Calculated properties

## MoSi2 [Fm-3m, #225]
GGA-PBE results
V/N: 16.7 A^3/atom
measured: MoSi2 (I4/mmm): volume 13.42 Å³/atom (diffraction)

## Al2ScTaO7 [Cmmm, #65]
GGA-PBE results
remark: without LO-TO splitting
highest-frequency Γ mode without LO–TO splitting: 911 cm-1

## Sn2SSe [P4/mmm], on the lattice of Cd2SSe
SevenNet-l3i5 (machine-learned potential) results
incompressibility: 95 GPa

## wurtzite HgTe, at the lattice parameters of CdTe
LAK results
calculated band-gap energy: 0.00 eV
measured: unstrained HgTe (F-43m): band gap 0 eV (a semimetal, at an unstated temperature)

## Sr3ZrTi2O9 [P4/mmm, #123], under biaxial strain of -3% in the (001) plane
GGA-PBE results
strain component in the direction normal to (001): 1.811 %

## ilmenite-type LiTaO3 [R-3, #148]
LDA results
E_f: -3.09 eV/atom
measured: LiTaO3 (rhombohedral, R3c): formation enthalpy -1416 kJ/mol (powder, 298 K, oxide melt solution calorimetry with thermochemical cycle)

## A15 V3Ga [Pm-3n]
MS2 results
V/N: 13.3 A^3/atom

## cubic CsPbF3 [Pm-3m]
PET-MAD-S 1.6 (machine-learned potential) results
Voigt–Reuss–Hill shear modulus: 16.73 GPa
E_VRH: 44.45 GPa
C11: 93.79 GPa
C12: 17.98 GPa
C44: 8.97 GPa
Voigt-Reuss-Hill Poisson ratio ν_VRH: 0.329